DFT results

When hexagonal diamond Si (P63/mmc) is calculated with spline MEAM (force field) (remark: without LO-TO splitting), the highest-frequency Γ mode without LO–TO splitting is 505 1/cm. In experiments on Si (P63/mmc), the highest zone-centre phonon is 516 cm⁻¹ (4-layer polytype, powder, Raman at room temperature). When LaLuAl$_{2}$O$_{6}$ (R32, #155) is calculated with PBE (remark: without LO-TO splitting), the highest-frequency Γ mode without LO–TO splitting is 726 1/cm. We ran PBEsol on hexagonal molybdenum monophosphide (+1.2% biaxial strain in the (0001) plane) (remark: without LO-TO splitting) and found that its highest-frequency Γ mode without LO–TO splitting is 405 1/cm. Experiment gives unstrained MoP (P-6m2) a highest zone-centre phonon of 409 cm⁻¹ (single crystal, Raman at room temperature). We ran r²SCAN on AlB2-type titanium diboride (P6/mmm, #191) (-1% biaxial strain in the (11-20) plane) (remark: without LO-TO splitting) and found that its highest-frequency Γ mode without LO–TO splitting is 920 1/cm.